## MnFe$_{8}$ intermetallic (R$\bar{3}$, no. 148), (5$\bar{4}$$\bar{1}$3) surface plane
DFT (r2SCAN) results
surface energy: 2.40 J/m2

## Ti$_{2}$CO (I4$_{1}$/amd, no. 141)
phonons alone in r²SCAN, at 300 K results
electron λ$_{mfp}$ (300 K, r2SCAN, any SOC correction applied): 5.3 nm
phonon contribution to the electrical resistivity at room temperature at the r2SCAN level, with any spin-orbit coupling (SOC) correction included: 19.32 μΩ cm

## Zn3BeTe4 (I-42m), temperature: 300
r²SCAN+rVV10 results
c-axis phonon thermal conductivity κ$_{ph}$ at room temperature (Boltzmann transport equation, r²SCAN meta-GGA): 15.17 W m⁻¹ K⁻¹

## scheelite-type WBaO$_{4}$
DD-r²SCANH with spin-orbit coupling results
calculated bandgap energy: 7.87 eV

## Ag$_{2}$SeO$_{4}$ (Fddd, no. 70)
r²SCAN+rVV10 results
heat of formation: -0.57 eV/atom
experiment: formation enthalpy -421 kJ/mol

## silver cadmium oxide AgCdO$_{2}$ (P$\bar{1}$, no. 2), temperature: 300, grain: 20
Boltzmann equation in r²SCAN results
average κ$_{L}$ at room temperature (BTE, r2SCAN): 6.65 W m⁻¹ K⁻¹
lowest directional κ$_{L}$ at room temperature (r2SCAN, phonon BTE): 4.99 W m⁻¹ K⁻¹
ratio of maximum to minimum directional lattice thermal conductivity at room temperature from the Boltzmann transport equation with the r2SCAN functional: 1.79
mean relative spectral width of the phonon modes at room temperature from Boltzmann transport theory at the r²SCAN level: 2.04 %
ratio of coherence conductivity κ$_{c}$ to total lattice thermal conductivity κ$_{L}$ at room temperature (BTE with the r2SCAN functional): 2.50 %
direction-averaged κ$_{L}$ (r2SCAN, 300 K, 20 nm grains): 2.72 W m⁻¹ K⁻¹

## indium selenide In$_{2}$Se$_{3}$ (Cc, no. 9)
strained cells' levels (r²SCAN, without spin-orbit coupling) results
deformation potential E$_{def}$ of the valence band: 2.1 eV

## Sr$_{2}$GeS$_{4}$ (P2$_{1}$, no. 4)
DFT (r2SCAN) results
net spin moment: 0.00 μ_B/atom

## Y5Sb3 (P63/mcm)
DFT (r2SCAN) results
remark: the magnetic order is undecided
max. atomic moment: 0.26 Bohr magnetons
magnetization: 0.07 T
abs(P(E$_{F}$)): 13 %
E(lowest non-FM order) − E(FM): 1 meV per magnetic atom

## MgAg$_{6}$Sn intermetallic (Pmm2, no. 25), (001) surface plane
DFT (r2SCAN) results
surface energy: 0.76 J/m2

## CeNi intermetallic (Cmcm, no. 63)
DFT (r2SCAN) results
bulk modulus K: 55 GPa
experiment: bulk modulus 22 GPa (powder, 298 K, X-ray diffraction in a diamond anvil cell)

## Sr$_{2}$Au$_{3}$Bi intermetallic (P2$_{1}$/m, no. 11)
DFT-PBEsol results
heat of formation: -0.68 eV/atom